Calculated properties

| crystal | symmetry | system | lab value | functional | remark | E_vac − E_F [eV] |
|---|---|---|---|---|---|---|
| FeB | - | slab cut parallel to the (001) plane, approximately 7 Å thick, with Ga on the outermost B sites | - | DFT-PBE | - | 4.22 |
| InCu3O2 | R-3m | (0001) surface, 9.7 Å film | - | PBE+D3 | doubtful | 4.70 |
| ThGe2 | - | (001) film, about 10 Å thick, with Hf for the outermost Th | - | DFT-PBEsol | - | 4.25 |
| face-centered cubic Ac | - | (110) surface, 7.8 Å thick film | - | DFT (LDA) | - | 2.98 |
| B27-TiB | - | (001) surface, 4.5 Å thick film | - | DFT-PBE | - | 3.85 |
| FeCo2Ni | P4/mmm | (110) surface, 6.9 Å film | - | vdW-DF-cx | - | 4.81 |
| AuNiSn | - | slab cut parallel to the (001) plane, approximately 12 Å thick, with Pb on the outermost Sn sites | - | r2SCAN+rVV10 | - | 4.21 |
| VCrCl6 | - | isolated sheet | - | DFT-PBEsol | - | 5.79 |
| ordered Hf0.5Ti0.5Si | Pmc2_1, orthorhombic | (010) surface, 10.2 Å thick film | - | PW91 | - | 3.67 |
| CeFe2Si2 | I4/mmm, tetragonal | (101) surface, 7.3 Å thick film | - | DFT (LDA) | doubtful | 4.41 |
| delta-TiH2 | Fm-3m, cubic | (110) surface, 4.7 Å thick film | - | DFT-PBEsol | - | 3.32 |
| rock salt NbC | Fm-3m, cubic | (001) surface, 11.2 Å thick film | NbC (Fm-3m): work function = 4.02 eV (298 K) | DFT-PBE | - | 3.68 |
| MgLaAuAl | F-43m, cubic | (110) surface, 12.7 Å thick film | - | revPBE | - | 3.01 |
| W2CO | P3m1, trigonal | (11-20) surface, 5.9 Å thick film | - | DFT-PBEsol | - | 4.31 |
| NiCu6 | - | slab cut parallel to the (001) plane, t_film ≈ 8 Å, surface ∥ parent {311}_cubic | - | optB86b-vdW | - | 4.75 |
| Co2HfSi2 | I4/mmm, tetragonal | (100) surface, 5.5 Å thick film | - | DFT-PBEsol | - | 4.62 |
| Pd3PtTe4 | P-3m1, trigonal | (10-10) surface, 7.2 Å thick film | - | DFT (r2SCAN) | - | 4.78 |
| VNi2 | - | slab cut parallel to the (010) plane, approximately 7 Å thick, with Cr on the outermost V sites | - | DFT-PBE | - | 4.53 |
| BaTl2 | P6_3/mmc, hexagonal | (10-10) surface, 9.1 Å thick film | - | DFT-PBEsol | - | 3.96 |
| 3R-TaS2 | R3m | sheet, 1 layer | TaS2 (P63/mmc): work function = 5.6 eV | PBE+D3(BJ) | - | 5.90 |
| ordered Ba0.2Sr0.8 | R-3m, rhombohedral | (10-11) surface, 10.9 Å thick film | - | DFT (r2SCAN) | - | 2.43 |
| AlB2-type YB2 | - | (11-20) surface, 11.5 Å thick film | - | DFT-PBE | - | 2.92 |
| ordered W0.5Mo0.5 | Cmmm, orthorhombic | (010) surface, 11.1 Å thick film | - | DFT-PBEsol | - | 4.71 |
| PdPb2 | I4/mcm, tetragonal | (101) surface, 11.1 Å thick film | - | DFT-PBEsol | - | 4.07 |
| InAl2Sb3 | I-4m2 | (100) surface, 6.7 Å film | - | DFT-PBEsol | doubtful | 4.78 |
| BiSbSe3 | - | manganese at the bismuth position in a sheet, 25% Mn-doped | - | HSEsol | doubtful | 6.01 |
| TiTa | Cmmm, orthorhombic | (100) surface, 9.7 Å thick film | - | DFT-PBE | - | 3.52 |
| Nb2AlC MAX phase | P6_3/mmc, hexagonal | (11-20) surface, 6.2 Å thick film | - | DFT-PBE | - | 3.56 |
| B2 MgAg | Pm-3m, cubic | (110) surface, 9.3 Å thick film | - | DFT-PBEsol | - | 4.03 |
| ordered TiSi0.5Ge0.5 | C2/m, monoclinic | (100) surface, 8.7 Å thick film | - | SCAN | - | 3.75 |
| Cu | - | slab cut parallel to the (001) plane, approximately 11 Å thick, with Pt on the outermost Cu sites | - | DFT-PBE | - | 5.63 |
| ordered Hf0.5Zr0.5Si | Pmn2_1, orthorhombic | (100) surface, 5.6 Å thick film | - | DFT-PBEsol | - | 3.84 |